| formula | space group | case | functional | result | expt. |
|---|---|---|---|---|---|
| ordered Ba0.5Sr0.5GeO3 | P4/mmm, no. 123 | - | GGA-PBE | elastic constant C33 236.3 GPa; elastic constant C44 132.5 GPa; Poisson's ratio (Hill average) 0.189; longitudinal speed of sound in a polycrystal 6.640 km/s; transverse speed of sound in a polycrystal 4.113 km/s; elastic Debye temperature 584.5 K | - |
| AgGaTe2 | I-42d | - | DFT-LDA | elastic constant C33 67.20 GPa; elastic constant C44 26.66 GPa; Poisson's ratio (Hill average) 0.336; longitudinal speed of sound in a polycrystal 3.616 km/s; transverse speed of sound in a polycrystal 1.797 km/s; elastic Debye temperature 194.6 K | longitudinal speed of sound 2.99 km/s, Debye temperature 212 K (chalcopyrite) |
| In2AlP3 | I-4m2, no. 119 | - | GGA-PBE | elastic constant C33 97.26 GPa; elastic constant C44 46.39 GPa; Poisson's ratio (Hill average) 0.273; Vickers hardness (empirical estimate) 5.399 GPa; longitudinal speed of sound in a polycrystal 5.375 km/s; transverse speed of sound in a polycrystal 3.002 km/s | - |
| ordered Sc0.5Ga0.5N | R-3m, no. 166 | - | GGA-PBE | elastic constant C33 425.5 GPa; elastic constant C44 101.3 GPa | - |
| Te-I | - | - | GGA-PBE | elastic constant C33 65.50 GPa; elastic constant C44 30.37 GPa; Poisson's ratio (Hill average) 0.213; longitudinal speed of sound in a polycrystal 2.623 km/s; transverse speed of sound in a polycrystal 1.584 km/s; elastic Debye temperature 160.0 K | C33 72.2 GPa (single crystal, 295 K, sound velocity), C44 30.94 GPa (trigonal, single crystal, 298 K), Poisson's ratio 0.33 (hexagonal), longitudinal speed of sound 2610 m/s (hexagonal, 293 K), transverse speed of sound 1.41 km/s (polycrystal, 98% dense, ultrasonic pulse-echo), Debye temperature 153 K (trigonal) |
| CdTiO2Se | P4/mmm, no. 123 | - | RPBE | elastic constant C33 102.5 GPa; elastic constant C44 25.45 GPa; Poisson's ratio (Hill average) 0.268; longitudinal speed of sound in a polycrystal 5.583 km/s; transverse speed of sound in a polycrystal 3.142 km/s; elastic Debye temperature 408.2 K | - |
| WNbS2Te2 | P-6m2, no. 187 | - | PBE+D3(BJ) | elastic constant C33 69.84 GPa; elastic constant C44 21.67 GPa | - |
| NiBr2 | P-3m1, no. 164 | - | DFT-LDA | elastic constant C33 27.26 GPa; elastic constant C44 6.42 GPa; Poisson's ratio (Hill average) 0.278 | - |
| ThSbSe | P4/nmm | on the lattice of ThSbTe | GGA-PBEsol | elastic constant C33 98.75 GPa; elastic constant C44 29.57 GPa; Poisson's ratio (Hill average) 0.271; longitudinal speed of sound in a polycrystal 3.290 km/s; transverse speed of sound in a polycrystal 1.845 km/s; elastic Debye temperature 199.3 K | - |
| TlAlSe2 | I4/mcm | on the lattice of TlGaSe2 | DFT-LDA | elastic constant C33 104.1 GPa; elastic constant C44 18.82 GPa; Poisson's ratio (Hill average) 0.285; longitudinal speed of sound in a polycrystal 3.129 km/s; transverse speed of sound in a polycrystal 1.716 km/s; elastic Debye temperature 197.1 K | - |
| InAl2As3 | P3m1, no. 156 | - | GGA-PBEsol | elastic constant C33 128.1 GPa; elastic constant C44 29.99 GPa; Poisson's ratio (Hill average) 0.278; Vickers hardness (empirical estimate) 5.185 GPa; longitudinal speed of sound in a polycrystal 5.024 km/s; transverse speed of sound in a polycrystal 2.784 km/s | - |
| Al2PSb | P-4m2 | on the lattice of Al2AsSb | GGA-PBEsol | elastic constant C33 84.86 GPa; elastic constant C44 42.79 GPa | - |